Formula & Space group & System & Method & Remark & Result & expt. \\
\hline
LiSr3SbO6 & R-3c & - & SevenNet-l3i5 (machine-learned potential) & - & modulus of rigidity (Hill average) 45.76 GPa; Young's modulus E in the Hill approximation 117.1 GPa; single-crystal elastic constant C11 158.7 GPa; single-crystal elastic constant C12 70.67 GPa; single-crystal elastic constant C13 40.81 GPa; single-crystal elastic constant C33 172.9 GPa & - \\
MoIrO$_5$ & Amm2, No. 38 & +3% biaxial strain in the (001) plane & MACE-MPA-0 (machine-learned potential) & - & elastic strain energy 28.56 meV atom⁻¹; mean in-plane stress (negative in compression) 10.54 GPa & - \\
Ni4CuAl5 & P-6m2 & - & DFT-PBE & doubtful: it includes the strain energy of another functional's geometry & formation energy -0.39 eV per atom & - \\
B$_2$NP & P3m1, No. 156 & - & PET-OMat-S (machine-learned potential) & - & lowest optical-branch frequency at the BZ center (negative for an imaginary mode) 269.2 cm⁻¹ & - \\
SnGeSi$_2$O$_8$ & Pmmm, No. 47 & - & rigid-ion Morse (force field) & without LO-TO splitting & highest optical phonon frequency at Γ 999 cm⁻¹ & - \\
VSeTe & - & 2D sheet, +0.5% biaxial strain in its plane & DFT-PBE & - & ionization potential (IP) 5.26 eV & - \\
zirconium chloride (ZrCl$_4$) & P2/c, No. 13 & - & PBE+D3(BJ) & - & volume 27.6 Å^3/atom & volume = 27.82 Å³/atom (diffraction) \\
ZnCdSSe & Pmm2, No. 25 & +1.6% uniaxial strain along [001] & DFT-PBE & - & longest Se–X distance (X = first-shell neighbor) 2.658 Å; average Poisson strain -0.628 % & - \\
NbTa$_2$N$_3$ & Ima2, No. 46 & - & BLYP & - & density of states N(E) averaged over approximately E$_F$ ± 0.4 eV 0.114 states/eV per atom & - \\
MoWS$_4$ & R3m, No. 160 & +1.5% biaxial strain in the (0001) plane & GFN1-xTB (tight binding) & doubtful: it relaxed to a cell whose proportions differ from the given one's by over 8% & harmonic average of the effective mass of holes over crystal directions 0.610 m_e; elastic strain energy 5.039 meV atom⁻¹; mean in-plane stress (negative in compression) 3.060 GPa & - \\
V$_2$NbTaO$_{10}$ & Pm, No. 6 & - & DFT-PBE & doubtful & electron band mass 1.59 m_e & - \\
Ta3GeO8 & I-42m & - & DFT-PBE & - & formation energy -2.29 eV per atom & - \\
MoBiI & P-6m2 & - & DFT (LDA) & - & density of states N(E) averaged over approximately E$_F$ ± 0.2 eV 1.173 states/eV per atom & - \\
GaB5N5P & P3m1 & - & DFT (LDA) & doubtful: it includes the strain energy of another functional's geometry & formation energy -0.57 eV per atom & - \\
Ta$_2$LiRbO$_6$ & Pmm2, No. 25 & -1% uniaxial strain along [100] & SCAN & - & theoretical band gap 2.64 eV & - \\
Sn$_3$Si$_5$ & P$\bar{4}$3m, No. 215 & +2.4% uniaxial strain along [111] & GFN1-xTB (tight binding) & without LO-TO splitting & highest optical phonon frequency at Γ 481 cm⁻¹ & - \\